PrInTe₂ [R-3m, no. 166] by r2SCAN+rVV10 -> mass density 5.97 g/cm³, decomposition energy ΔE_d (compound minus competing phases) 48 meV atom⁻¹, Fermi-level density of states 0.02 per eV per atom
Ti₃MoGa₂ [Cmmm, no. 65] by DFT (r2SCAN) -> bulk modulus 149 GPa
MgZn2-type ZrRu₂, (10-11)-oriented surface by DFT (r2SCAN) -> work function Φ 3.7 eV
LiIn₇Te₄Se₁₆ [I-4, no. 82] by r2SCAN+rVV10 (remark: the magnetic order is undecided) -> net magnetic moment μ 0.1 μB/atom
Pr₄CuS₃ [R-3m, no. 166] by DFT (r2SCAN) (remark: 4f moments left out) -> net magnetic moment μ 0.0 μB/atom
Y₂FeAl₃ [R-3m, no. 166] by DFT (r2SCAN) -> net magnetic moment μ 0.4 μB/atom
Pt₅Si₂ [P4/mmm, no. 123] by DFT (r2SCAN) -> formation energy from the elements -0.5 eV per atom
Mg₂HfIn₃ [P4/mmm, no. 123], (001)-oriented surface by DFT (r2SCAN) -> work function Φ 4.2 eV
rhombohedral bismuth iron oxide by DFT (r2SCAN) -> average volume per atom 12 Å³ per atom; vs experiment: volume = 12.40 Å³/atom (10 K, diffraction)
NbSn [P213], (110) surface by DFT (r2SCAN) -> surface energy γ 1.4 J/m^2
Ti11B24As [R-3m], compare: mixture by DFT (LDA) -> volume V calculated within the local density approximation (LDA) 8.33 Å³ per atom, LDA formation energy -0.933 eV per atom
AlSiCN [P3m1, no. 156], Liᵢ defect by the study of a defect (r2SCAN, against HSE06's band edges) -> formation energy of the defect with the Fermi level at mid-gap, under growth conditions that favour it 1.82 eV, interstitial E_f at E_F = E_g/2 (elemental chemical potential) 1.65 eV
russellite bismuth tungsten oxide, Mg(Bi) defect by the study of a defect (r2SCAN, against HSE06's band edges) -> formation energy of the defect with the Fermi level at mid-gap, under growth conditions that favour it 1.42 eV
CaTm₂Se₄ [P2/m, no. 10], (111)-oriented surface by DFT (r2SCAN) (remark: on (111), O next to Tm, H to Se) -> r2SCAN H₂O* dissociation barrier 0.72 eV, energy of the H₂O dissociation transition state with the r2SCAN functional -0.32 eV, E_ads(dissociated H₂O, adjacent fragments, r2SCAN) -0.55 eV
Y₂NiInGe₅ [Amm2, no. 38] by DFT (r2SCAN) -> mass density 6.56 g/cm³, decomposition energy ΔE_d (compound minus competing phases) 69 meV atom⁻¹, cohesive energy 4.35 eV per atom, Fermi-level density of states 0.39 per eV per atom
Zr₂GeAsTe₂ [P-4m2, no. 115] by DFT-PBEsol -> mass density 7.62 g/cm³, decomposition energy ΔE_d (compound minus competing phases) 6 meV atom⁻¹, Fermi-level density of states 0.27 per eV per atom
Mn2GeO4 [Pnma] by DFT (r2SCAN) -> average volume per atom 12 Å³ per atom
Ruddlesden-Popper dibarium stannate [I4/mmm, no. 139], vanadium substitutional on Sn by r2SCAN, against HSE06's band edges -> E_C − E_D 1.89 eV, acceptor level position above E_v 3.52 eV, depth of the deepest CTL from the closest band edge 1.89 eV
WNi12Ga3 [P4/mmm] by DFT (r2SCAN) (remark: the magnetic order is undecided) -> site magnetic moment (max.) 0.44 μB, magnetization 0.08 T, abs(P(E_F)) 55 %, FM stabilisation energy against the most favourable competing order 0.0 meV per magnetic atom
Nd2TeS2 [P-3m1] by r2SCAN+rVV10 -> bulk modulus 63 GPa
Hg2CdTe3 [Cc], interstitial O by r2SCAN+rVV10 -> binding energy E_b of one inserted O atom 0.30 eV, relaxation volume Ω_rel of an interstitial oxygen atom 7.4 Å3, change in total magnetization of the cell upon insertion of one O atom 0.00 μB
red copper oxide [Pn-3m, no. 224] by DFT (r2SCAN) -> mass density 6.15 g/cm³, decomposition energy ΔE_d (compound minus competing phases) 36 meV atom⁻¹; vs experiment: density = 6 g/cm³ (cubic, 298 K)
Cu₂MgSiSe₄ [Pmn2₁, no. 31] by r2SCANh -> computed smallest direct band-gap energy E_g,dir 2.06 eV, computed band gap with SOC 2.04 eV, mass density 4.68 g/cm³, decomposition energy ΔE_d (compound minus competing phases) -8 meV atom⁻¹; vs experiment: density = 4.676 g/cm³ (orthorhombic, single crystal, calculated from X-ray cell)
Ba₂SrTi₂O₇ [I4mm, no. 107] by r2SCAN+rVV10 -> mass density 5.77 g/cm³, decomposition energy ΔE_d (compound minus competing phases) 10 meV atom⁻¹, cohesive energy 6.43 eV per atom
aluminium monosulfide [P6₃/mmc, no. 194] by optB86b-vdW -> mass density 2.24 g/cm³, decomposition energy ΔE_d (compound minus competing phases) 28 meV atom⁻¹
MnSn3 [P-1] by DFT (r2SCAN) -> mass density 7.05 g/cm³, decomposition energy ΔE_d (compound minus competing phases) 127 meV atom⁻¹, cohesive energy 3.15 eV per atom, Fermi-level density of states 0.48 per eV per atom
Mg₂Rh₃Si [Cmmm, no. 65] by DFT (r2SCAN) -> mass density 7.74 g/cm³, decomposition energy ΔE_d (compound minus competing phases) -32 meV atom⁻¹, cohesive energy 4.84 eV per atom, Fermi-level density of states 0.21 per eV per atom
Cu₁₅AgAl₄ [P4/mmm, no. 123], (113)-oriented surface by DFT (r2SCAN) -> surface energy γ 1.6 J/m^2
CaAl₄S₇ [Pmn2₁, no. 31], (201)-oriented surface by DFT (r2SCAN) (remark: perhaps lowered by a distortion) -> surface energy γ 0.5 J/m^2
InSiSe₃ [P-31m, no. 162] by hybrid DFT (HSE06) -> computed smallest direct band-gap energy E_g,dir 2.10 eV, computed band gap with SOC 1.72 eV
Sr₃LaCr₂Mo₂O₁₂ [Pm, no. 6], neutral V(O) defect by DFT (r2SCAN) -> net moment change per monovacancy (ΔM_vac) 0.00 μB
TiCr₃Ge₂C₂ [P3m1, no. 156] by DFT (r2SCAN) -> formation energy from the elements -0.3 eV per atom